First-principles data

Formula & Space group & System & Theory & Remark & Result & observed \\
\hline
Zr4TiZn & P4/mmm & - & DFT-HSE06 & - & B_0 96 GPa & - \\
ordered Mg0.5Hg0.5S & R-3m & - & DFT-HSE06 & - & formation energy from the elements -0.83 eV atom⁻¹ & - \\
ordered Rb2Se0.5Te0.5 & R-3m & - & DFT (LDA) & - & B_0 18 GPa & - \\
Sc2InN3 & P-3m1 & +1% [0001] uniaxial strain & PET-OMat-S (machine-learned potential) & - & orientation-averaged phonon thermal conductivity at 300 K 9.271 W/m-K; in-plane (⊥ c) lattice thermal conductivity at 300 K 10.48 W/m-K; κ_ph ∥ c at 300 K 6.849 W/m-K; isotopically pure lattice thermal conductivity κ_pure at 300 K, averaged over x, y and z 9.277 W/m-K & - \\
Ta4Rh3 & P6/mmm & - & DFT-PBEsol & - & frequency of the lowest Γ-point optical mode (negative values denote imaginary frequencies) 83.10 cm^-1; e-ph resistivity at 300 K (I ∥ ab) 44.68 micro-ohm cm; phonon-induced electrical resistivity in the c direction at 300 K 25.88 micro-ohm cm; electron-phonon coupling constant λ 0.540; 300 K electron mean free path 4.400 nm & - \\
Ga3NAs2 & P3m1 & - & HSEsol & - & electronic density of states near the Fermi level (within about 0.2 eV) 0.063 states/eV per atom & - \\
RhNiAl2 & P4/mmm & - & DFT-r2SCAN & - & electronic density of states near the Fermi level (within about 0.2 eV) 0.410 states/eV per atom; average v_F 4.866 10⁵ m/s; unscreened plasma energy averaged over polarisation directions 5.414 eV; in-plane Drude plasma frequency 5.558 eV; ħω_p,c 5.114 eV; mean ρ_0 × λ over crystal directions 11.11 10⁻¹⁶ Ω m² & - \\
Be2PN3 & Cmc21 & at 10 gigapascals & DFT-HSE06 & - & mean atomic volume 7.4 Å^3/atom & - \\
BeS & P42/mnm & - & DFT-r2SCAN & - & crystal density 2.253 g/cm³; average distance from each atom to its closest neighbor 2.088 angstrom; unit cell dimension a 5.913 angstrom; length of lattice vector c 3.463 angstrom; mean bond length between the S site and its 4 nearest neighbours 2.112 angstrom & BeS (cubic, F-43m): density = 2.36 g/cm³ (298 K) \\
CaRuAs & P-6m2 & - & DFT (LDA) & doubtful: it includes the strain energy of another functional's geometry & formation energy from the elements -0.43 eV atom⁻¹ & - \\
rhombohedral double perovskite Ba2BiTaO6 & - & at 20 gigapascals & DFT-r2SCAN & - & calculated E_gap 2.47 eV & Ba2BiTaO6 (R-3): band gap = 3.2 eV (film, 40 nm, optical absorption) \\
K3Ag3As2 & R-3m & - & DFT-PBEsol & - & calculated lowest direct bandgap 1.035 eV & - \\
Cs2RuBr6 & Fm-3m & - & DFT-PBEsol & - & net spin moment 0.22 Bohr magnetons per atom & - \\
ordered Mg0.25Hg0.75Te & P-4m2 & - & PBEsol+D3(BJ) & - & formation energy from the elements -0.22 eV atom⁻¹ & - \\
PdAgSn4 & P4/mmm & - & r2SCAN+SOC & - & electronic density of states near the Fermi level (within about 0.2 eV) 0.397 states/eV per atom & - \\
TiCr3 & Immm & - & MACE-MPA-0 (machine-learned potential) & - & formation energy from the elements 0.05 eV atom⁻¹ & - \\
InAl2BN4 & P-42m & +2.4% uniaxial strain along [001] & PET-OMAD-S (machine-learned potential) & - & mean atomic volume 10.3 Å^3/atom & - \\
FePd2Cu & P4/mmm & ε = +1.5% along [001], all other strain components zero & DFT-r2SCAN & - & electronic density of states near the Fermi level (within about 0.2 eV) 0.573 states/eV per atom; average v_F 5.109 10⁵ m/s; spin polarisation near the Fermi level -55.22 %; largest atomic spin magnetic moment 3.372 μ_B & - \\
Li2NiO2 & R-3m & - & DFT-PBEsol & without LO-TO splitting & highest Γ-point phonon frequency 563 cm^-1 & - \\
VCrB & Ima2 & - & DFT-PBEsol & doubtful: the cell and its end members may not have kept one structure & mixing energy relative to Cr2B and V2B in the I4/mcm structure -13.13 meV/atom & - \\
In3P2As & P-3m1 & +0.5% uniaxial strain along [0001] & DFT-HSE06 & - & electronic density of states near the Fermi level (within about 0.2 eV) 0.363 states/eV per atom & - \\
Hf5Ga2C3 & R-3m & at 8 GPa & PET-OMAD-S (machine-learned potential) & without LO-TO splitting & highest Γ-point phonon frequency 658 cm^-1 & - \\
Au2InSnSb2 & R3m & - & optB88-vdW & - & formation energy from the elements -0.04 eV atom⁻¹ & - \\
Zr4CN2O & P2/m & - & DFT-r2SCAN & - & crystal density 7.077 g/cm³; average distance from each atom to its closest neighbor 2.278 angstrom; unit cell dimension a 5.640 angstrom; b-axis lattice constant 3.269 angstrom; length of lattice vector c 5.681 angstrom; β (conventional cell) 109.4 deg & - \\
CuZnBi & F-43m & - & DFT-HSE06 & - & electronic density of states near the Fermi level (within about 0.2 eV) 0.274 states/eV per atom; average v_F 11.49 10⁵ m/s & - \\
BaSr2ZrSn2O9 & P3m1 & - & GW (G₀W₀@r2SCAN) & - & calculated E_gap 5.14 eV & - \\
BaAg2SiSe4 & I222 & - & PET-OMat-S (machine-learned potential) & - & formation energy from the elements -0.79 eV atom⁻¹ & - \\
Cs2Ag2ZnHgSe4 & C222 & - & r2SCAN+D3(BJ)-ATM & - & reciprocal of the direction-averaged inverse hole effective mass 0.531 mₑ; maximum phonon frequency at Γ (simulation cell) 172.1 cm^-1 & - \\
ordered Sn0.5Si0.5O2 & I41/a & - & rigid-ion Morse (force field) & - & mean atomic volume 10.1 Å^3/atom & - \\
InGaCdO4 & Imma & - & DFT-PBEsol & - & formation energy from the elements -1.59 eV atom⁻¹ & - \\
Ru3Sb2 & P-3m1 & - & DFT-r2SCAN & - & formation energy from the elements 0.14 eV atom⁻¹ & - \\
Nb2NiAl3 & P63/mmc & - & DFT-HSE06 & - & frequency of the lowest Γ-point optical mode (negative values denote imaginary frequencies) 140.1 cm^-1 & - \\